Computed values

Si<sub>4</sub>H, sheet, Cl-terminated in place of the outermost H by PBE => ionization energy 5.75 eV
InGaSb2, (11-20) film, about 9 Å thick by PBE => ionization energy 4.76 eV
ordered Cd<sub>0.5</sub>Zn<sub>0.5</sub>S<sub>0.5</sub>Se<sub>0.5</sub>(11-20) surface (P3m1, no. 156), 8.2 Å thick film by PBEsol => ionization energy 5.91 eV
hexagonal Li3P (P63/mmc), (11-20) surface, 8.5 Å film by HSE06@PBE => ionization energy 4.38 eV
ordered Ga<sub>0.5</sub>Al<sub>0.5</sub>P(11-20) surface (R3m, no. 160), 7.7 Å thick film by MS2 => ionization energy 5.88 eV
cubic lithium iodide(110) surface, 17.0 Å thick film by HSE06@PBE => ionization energy 6.54 eV; vs experimental value: LiI (Fm-3m): ionisation energy 7.3 eV (photoemission threshold)
ordered In<sub>0.5</sub>Al<sub>0.5</sub>P<sub>0.5</sub>As<sub>0.5</sub>(11-20) surface (R3m, no. 160), 6.2 Å thick film by revPBE => ionization energy 5.19 eV
AlAs (aluminum arsenide), (110) slab, 16.2 Å thick film by PBE+D4 => ionization energy 5.38 eV; vs experimental value: AlAs (F-43m): ionisation energy 6 eV
VOCl (vanadium(III) oxychloride) (Pmmn, no. 59), sheet, number of layers: 1 by LDA+U => ionization energy 6.79 eV
ordered In<sub>0.5</sub>Al<sub>0.5</sub>As<sub>0.5</sub>Sb<sub>0.5</sub>(11-20) surface (P3m1, no. 156), 6.5 Å thick film by PBEsol => ionization energy 5.10 eV
MgO (magnesium oxide), (001) slab, 4.3 Å thick film by PBE+D3 => ionization energy 5.26 eV; vs experimental value: MgO (Fm-3m): ionisation energy 6.7 eV (MIES)
ordered W<sub>0.5</sub>Mo<sub>0.5</sub>Te<sub>0.5</sub>S<sub>1.5</sub>, sheet by HSEsol (remark: doubtful) => ionization energy 5.23 eV
ordered In<sub>0.75</sub>Ga<sub>0.25</sub>Sb(010) surface (Cm, no. 8), 11.5 Å thick film by PBE => ionization energy 4.53 eV
ordered As<sub>2</sub>Se<sub>2.5</sub>S<sub>0.5</sub>, sheet by LDA (remark: doubtful: it relaxed to a cell whose proportions differ from the given one's by over 8%) => ionization energy 5.11 eV
cubic BAs (F-43m), (110) surface, 8.4 Å film by LDA => ionization energy 5.44 eV
GaP (gallium phosphide), (110) slab, 13.5 Å thick film by PBEsol => ionization energy 5.31 eV; vs experimental value: ionisation energy 6.01 eV ((110) face)
ordered Si<sub>0.5</sub>Sn<sub>0.5</sub>(100) surface (Ama2, no. 40), H-passivated thin film, t = 6.3 Å by PBEsol => ionization energy 4.76 eV
SiO2 (R32), (10-10) surface, 9.3 Å film by HSE06@PBE => ionization energy 9.30 eV; vs experimental value: SiO2 (amorphous): ionisation energy 9.4 eV
SnGe3 (P3m1), (11-20) surface, 8.3 Å film, hydrogen-capped by PBEsol => ionization energy 4.62 eV
KLaTi<sub>2</sub>O<sub>6</sub>(100) surface (I-42m, no. 121), 5.5 Å thick film by PBE => ionization energy 4.98 eV
W2S3Te (Pmc21), sheet, 2 layers by HSE03 (remark: doubtful) => ionization energy 4.21 eV
ZrSn<sub>2</sub>S<sub>6</sub> (C2/m, no. 12), sheet, number of layers: 1 by r2SCAN+D3(BJ) => ionization energy 6.97 eV
silicon-III(110) surface, H-passivated thin film, t = 9.3 Å by PBEsol => ionization energy 4.45 eV
CuZnO<sub>2</sub>, (110) film, ~8 Å thick ({110} of the parent tetragonal lattice) by LDA => ionization energy 5.15 eV
Pb<sub>2</sub>SO, sheet by PBEsol => ionization energy 4.30 eV
Sb2Se2Te (R3m), sheet, 2 layers by LDA (remark: doubtful) => ionization energy 5.77 eV
GeSiN<sub>2</sub>O(100) surface (P2<sub>1</sub>, no. 4), 19.3 Å thick film by PBE0@PBE => ionization energy 8.14 eV
GeSb<sub>2</sub>S<sub>2</sub>Te<sub>2</sub> (R3m, no. 160), sheet, N = 2 layers by rVV10 (remark: doubtful) => ionization energy 6.37 eV
akimotoite (magnesium metasilicate), (0001) slab, 4.6 Å thick film by revTPSS => ionization energy 4.30 eV
wurtzite aluminum phosphide(10-10) surface, 6.7 Å thick film by AM05 => ionization energy 5.69 eV
SiS2 (P42/nmc), sheet, 4 layers by LDA => ionization energy 5.74 eV
BaCa<sub>2</sub>F<sub>6</sub>(010) surface (Immm, no. 71), 8.7 Å thick film by PBE+D3 => ionization energy 7.05 eV